Computed values

ZnInAsSe (R3m), +0.5% biaxial strain in the (0001) plane by r²SCAN+D3(BJ) -> calculated minimum direct band gap 0.595 eV
Ge₂Si (P3m1), ε_biax = -0.75% in the (0001) plane by HSEsol -> calculated minimum direct band gap 1.541 eV
Rb₂PtSe₂ (Immm), ε_biax = +2.4% in the (100) plane by SOGGA -> calculated minimum direct band gap 1.529 eV
alpha-BeI₂ (Ibam) by DD-PBE0 -> calculated minimum direct band gap 5.814 eV
BaSrMgMoO₆ (F-43m) by r²SCAN+SOC -> calculated minimum direct band gap 2.526 eV
LiThNS (R-3m) by HSEsol+SOC -> calculated minimum direct band gap 2.809 eV
NaAg₄I₅ (I4/mmm) by r²SCAN+D3(BJ)-ATM -> calculated minimum direct band gap 2.607 eV
B₂Al₂P₃As (P3m1) by PBEsol -> calculated minimum direct band gap 1.036 eV
Hf₂N₂Se (P-3m1) by r²SCAN+rVV10 -> calculated minimum direct band gap 2.177 eV
GaS (R-3m), uniaxial strain ε = -1% along [11-20] by HSE06+D3(BJ) -> calculated minimum direct band gap 2.721 eV [measured: GaS (3-layer polytype, R-3m): band gap 2.55 eV (film, room-temperature photoluminescence)]
In3BP4 (Pmm2), on the lattice of Ga3BP4 by HISS+SOC -> calculated minimum direct band gap 1.053 eV
GeSnS₂Se₂ (Cm) by r²SCAN+rVV10 -> calculated minimum direct band gap 0.886 eV
GeH (R-3m), constrained to the SiH lattice by HSE06+D3 -> calculated minimum direct band gap 2.572 eV
LiAlSe₂ (I-42d), constrained to the LiAlS₂ lattice by HSE06 -> calculated minimum direct band gap 3.467 eV [measured: unstrained LiAlSe2 (Pna21): band gap 3.6 eV (powder, optical band gap)]
In3GaAl2P6 (P-4m2) by PBE0+SOC -> calculated minimum direct band gap 2.875 eV
chalcopyrite ZnSiP₂ (I-42d), +1.5% biaxial (001) strain at constant perpendicular cell length by r2SCAN -> calculated minimum direct band gap 1.531 eV [measured: unstrained ZnSiP2 (chalcopyrite, I-42d): smallest direct gap 2.98 eV (A transition, pseudodirect material)]